LaEuI4 (C2/c): calculated and measured properties

Volume: calculated: r²SCAN+rVV10 38.19 Å³/atom | lab: 38.22 Å³/atom (diffraction)